{"compound": "cesium calcium iodide", "space_group": "No. 63", "system": "at the lattice parameters of CsPbI3", "method": "LAK", "calculated band gap [eV]": 4.0}
{"compound": "Ti3MoSi2", "space_group": "Fmm2", "method": "PBEsol", "formation energy [eV per atom]": -0.7}
{"compound": "InGaAsP", "space_group": "No. 115", "system": "ε_[001] = +0.75%, uniaxial", "method": "r²SCAN", "volume [Å³ per atom]": 24}
{"compound": "EuCa2Zn2", "space_group": "No. 65", "method": "SOGGA", "volume [Å³ per atom]": 28}
{"compound": "SrIn5", "space_group": "No. 191", "method": "HSE06", "remark": "without LO-TO splitting", "highest zone-center phonon frequency [cm⁻¹]": 128}
{"compound": "IrNiIn4", "space_group": "No. 123", "method": "r²SCAN", "calculated band gap [eV]": 0.0}
{"compound": "LuSc4", "space_group": "No. 139", "method": "HSE06", "calculated band gap [eV]": 0.0}
{"compound": "Y2PdAg", "space_group": "No. 38", "method": "PET-OMat-S (machine-learned potential)", "volume [Å³ per atom]": 24}
{"compound": "RbNaZn2P2", "space_group": "No. 164", "method": "r²SCAN+rVV10", "volume [Å³ per atom]": 22}
{"compound": "NbRuNiAl", "space_group": "No. 119", "method": "SevenNet-l3i5 (machine-learned potential)", "formation energy [eV per atom]": -0.5}
{"compound": "GaAl4BP6", "space_group": "No. 8", "method": "LDA", "hole mass (harmonic mean over directions) [m_e]": 0.358}
{"compound": "ordered CsCl0.25Br0.75", "space_group": "No. 221", "method": "PBEsol", "remark": "without LO-TO splitting", "highest zone-center phonon frequency [cm⁻¹]": 81}
{"compound": "AgMgAsS4", "space_group": "I-4", "method": "GW (G0W0@r²SCAN)", "calculated smallest direct gap [eV]": 3.325}
{"compound": "Ru4NiAu", "space_group": "No. 123", "method": "MACE-MPA-0 (machine-learned potential)", "lowest optical phonon at the zone centre (negative if imaginary) [cm⁻¹]": 62.33}
{"compound": "Ga2Al3PAs4", "space_group": "No. 160", "method": "WC", "hole mass (harmonic mean over directions) [m_e]": 0.187}
{"compound": "OsSbS", "space_group": "No. 14", "method": "r²SCANh", "calculated band gap [eV]": 1.9, "experimental value": "band gap = 1.2 eV (thermal gap, from data above 700 K, resistivity vs temperature)"}
{"compound": "InSiTe3", "space_group": "No. 162", "system": "ε_[1-100] = -0.8%, uniaxial", "method": "MACE-MPA-0+D3(BJ) (machine-learned potential)", "lowest optical phonon at the zone centre (negative if imaginary) [cm⁻¹]": 33.19}
{"compound": "Pb3Hf2O7", "space_group": "No. 139", "method": "r²SCAN", "lowest optical phonon at the zone centre (negative if imaginary) [cm⁻¹]": -102.2}
{"compound": "chromium diantimonide", "space_group": "No. 140", "method": "PBEsol+SOC", "density of states within about 0.4 eV of the Fermi level [states/eV per atom]": 0.753, "largest spin moment on one atom [μB]": 2.664, "largest orbital moment on one atom, in size [μB]": 0.011, "experimental value": "CrSb2 (orthorhombic marcasite, Pnnm): ordered moment = 1.9 μB (for Cr, neutron diffraction)"}
{"compound": "NaZn2AlSe3S", "space_group": "No. 8", "method": "r²SCAN+D4", "remark": "doubtful: it includes the strain energy of another functional's geometry", "formation energy [eV per atom]": -1.0}
{"compound": "Fr5CuO2Po", "space_group": "No. 123", "system": "ε_[110] = +1%, uniaxial", "method": "r²SCAN", "calculated band gap [eV]": 0.4}
{"compound": "BaAu2SnSe4", "space_group": "No. 23", "method": "PET-OMat-S (machine-learned potential)", "remark": "without LO-TO splitting", "highest zone-center phonon frequency [cm⁻¹]": 218}
{"compound": "WAs2", "space_group": "C2/m", "system": "+3% uniaxial strain along [010]", "method": "HSE06", "lowest optical phonon at the zone centre (negative if imaginary) [cm⁻¹]": 121.9}
{"compound": "BaSrAg2Ge6", "space_group": "No. 38", "method": "PET-OMAD-S (machine-learned potential)", "formation energy [eV per atom]": -0.4}